Simulation summary

Task: estimate the MGGAC result for AgSeO3 in P21/m.
Answer: theoretical band gap 1.10 eV

Q: What does HSE06 give for VTiHf₂N in No. 123?
A: The theoretical band gap is 0.00 eV.

Q: What does evGW@r2SCAN give for In2TeSe in R3m?
A: The theoretical band gap is 0.99 eV.

Task: estimate the HSE06 result for Pb₂AlFe₄V in No. 166.
Answer: theoretical band gap 0.85 eV

Q: What does PBEsol give for ScZrTaO6 in P42nm (-2.4% biaxial strain in the (001) plane)?
A: The theoretical band gap is 3.43 eV.

Task: estimate the HSE06 result for Cd₃Mg₂Te₅ in No. 119 (+2.4% uniaxial strain along [100]).
Answer: theoretical band gap 2.05 eV
In the lab, Cd0.6Mg0.4Te (alloy, F-43m) shows a band gap of 2.35 eV (film, 5 K).

Q: What does LAK give for Nb₄CN₃ in No. 25?
A: The theoretical band gap is 0.00 eV.

Q: What does HSE06 give for ZnTe (+1% uniaxial strain along [111])?
A: The theoretical band gap is 2.19 eV.
When unstrained ZnTe (cubic, F-43m) is measured, the band gap is 2.28 eV (300 K, direct).